Computed values

We ran DFT-r2SCAN on LaMg4Rh2 [P42/mnm] and found that its mean energy for a set of vacant lattice sites is 1.47 eV. We ran optB86b-vdW on TiW$_{2}$O$_{8}$ [C2/m, #12] and found that its magnetization M is 0.0 μB per atom. When HgCd$_{2}$ [I4/mmm, #139] is calculated with DFT-r2SCAN, the incompressibility is 49 GPa. We ran r2SCAN+rVV10 on Cs2AgVS4 [Fddd] and found that its atomic volume is 30 A^3/atom. Experimentally, it has a volume of 30.87 Å³/atom (diffraction).